First-principles data

Within r2SCAN, a neutral V$_{\mathrm{Ca}}$ center in takedaite (Ca$_{3}$(BO$_{3}$)$_{2}$) (Ca-rich conditions) is found to have a formation enthalpy of 10.07 eV.
Within VASP (PBEsol), OsAl (B$_{2}$) for Al richness = 0.8 is found to have an average surface energy of 1.91 J/m2, a relative surface area of {100} faces of 75.8 %, a spread in work function of 22 meV and a surface stress (mean) of -1.53 N/m.
B1 BaSe was studied in r2SCAN, where its total magnetic moment per atom equals 0.00 μ_B/atom.
Experimentally, CsPbCl3 (Pm-3m) has a volume of 35.22 Å³/atom (diffraction). Within r2SCAN+rVV10, orthorhombic CsPbCl$_{3}$ [No. 62] is found to have a volume of 34.6 A^3/atom.
35% GaAs-alloyed GaP:Cd (N_Cd = 10^16 cm⁻³, T$_{growth}$ = 850 °C, anion share = 0.45) was studied in our DFT code (r2SCAN) (remark: in holes, at the solubility limit), where its log10 of the doping limit in cm⁻³ equals 19.12.
Within r2SCAN+rVV10, Ba4PdTe5 [Immm] is found to have a total magnetic moment per atom of 0.00 μ_B/atom.
the (001) Pt$_{2}$CuGa surface [No. 123] was studied in r2SCAN, where its surface energy equals 1.49 J/m2.
Within PBEsol, +1.35%-strained AlIn$_{3}$As$_{4}$ is found to have an energy relative to the constituent binaries of 7.7 meV/atom.